Simulation summary

1. tetragonal AlNbO₄ (aluminum niobate) in P4̄m2: r²SCAN atomic volume 9.8 Å^3/atom
2. L12 Pd₃Sn: GGA-PBE atomic volume 16.5 Å^3/atom [measured: volume = 15.71 Å³/atom (diffraction)]
3. rutile tin dioxide, ε_[001] = -1.5%, uniaxial: LDA atomic volume 12.1 Å^3/atom [measured: unstrained SnO2 (P42/mnm): volume = 11.97 Å³/atom (diffraction)]
4. Ni2Ge in Pnma, +0.5% biaxial strain in the (100) plane: GGA-PBE atomic volume 12.0 Å^3/atom
5. tetragonal Cs₂CuBiI₆ in P4/mmm: GGA-PBEsol atomic volume 41.1 Å^3/atom
6. cubic Rb3Bi in Fm-3m: GGA-PBEsol atomic volume 44.2 Å^3/atom
7. tetragonal ordered Cs₀.₅Rb₀.₅Cl₀.₅I₀.₅ in P4mm: optB88-vdW atomic volume 47.5 Å^3/atom
8. cubic potassium hexabromoplatinate(IV): GGA-PBEsol atomic volume 28.7 Å^3/atom [measured: volume = 30.80 Å³/atom (diffraction)]
9. trigonal tellurium, ε_[11̄00] = -1%, uniaxial: optB86b-vdW atomic volume 33.2 Å^3/atom [measured: unstrained Te (P3121): volume = 33.99 Å³/atom (diffraction)]
10. trigonal ordered Si₀.₅Ge₀.₅ in P3̄m1: PET-OMat-S (machine-learned potential) atomic volume 22.0 Å^3/atom
11. trigonal Sn₅SiGe₆ in P3m1, (112̄0) biaxial strain, ε = -3%: MS2 atomic volume 26.3 Å^3/atom
12. hexagonal MgAl in P6̄m2: SCAN atomic volume 19.2 Å^3/atom